DFT results

[PBEsol, from the Fermi surface] Ca3Ag2ZnPb3 in P-6m2: mean plasma frequency = 4.22 eV
[r2SCAN] tetragonal ZrHfY2Sb2 in P-4m2 (remark: the magnetic order is undecided): max. atomic moment = 0.11 μB, μ_0M_s = 0.06 T, Fermi-level spin polarization magnitude = 20 %, energy gain of the FM state over the most stable alternative spin configuration = 1.5 meV per magnetic atom
[r²SCAN+rVV10] CrTeCl in P3m1: electron effective mass for density of states calculations = 1.30 m_0, smallest principal value of the conduction-band effective mass tensor = 1.13 m_0, electron effective mass in the heaviest direction = 1.53 m_0, vertical energy gap from the conduction band edge to the next band up = 0.71 eV, hole density-of-states effective mass = 1.34 m_0, hole effective mass in the lightest direction = 0.51 m_0
[PET-OMat, anharmonic (SCPH), on a structure that the potential relaxed and DFT didn't] rhombohedral Ba4BN3H2 in R-3m, temperature: 300: lowest static mode wavenumber in the superlattice at 300 K from SCPH using a machine-learned force field = 12 1/cm, lowest static phonon frequency among unit-cell-doubling modes at 300 K from SCPH using a machine-learning interatomic potential = 12 1/cm, static frequency of the lowest Γ-point optical phonon, if polar, at 300 K from SCPH with a machine-learned potential = 20 1/cm, anharmonicity measure σ^A at 300 K (SCPH, MLIP) = 0.26, vibrational free energy at 300 K from SCPH with a machine-learned potential = 10.0 meV atom⁻¹, dynamical stabilization temperature (SCPH, machine-learned potential) = 0.0 K
[r²SCAN+rVV10] rhombohedral RbGeCl3 in R3m: V/N = 29.5 Å^3/atom; vs measured: RbGeCl3 (P21/m): volume 30.86 Å³/atom (diffraction)
[r2SCAN] hexagonal Ga2Mg in P6_3/mmc: transport spin polarisation Pt (negative for minority spin) = 0.0 %
[r2SCAN] trigonal GaCu2Ba2 in P-3m1: V/N = 31.1 Å^3/atom
[r2SCAN] rhombohedral Sn2Ca in R-3m: formation energy = -0.53 eV per atom
[r2SCAN] trigonal W2ScKO8 in P-3m1: εs = 7.6
[r2SCAN] cubic Na32O15 in Im-3m: theoretical density = 2.38 g/cm^3, formation energy ΔEcp relative to the most competing phases = 25 meV atom⁻¹, cohesive energy = 2.91 eV per atom
[r²SCAN+D4] triclinic As3PS6 in P1: magnetic moment = 0.00 μB per atom
[r²SCAN+rVV10] orthorhombic YTeSe in Immm: magnetic moment = 0.00 μB per atom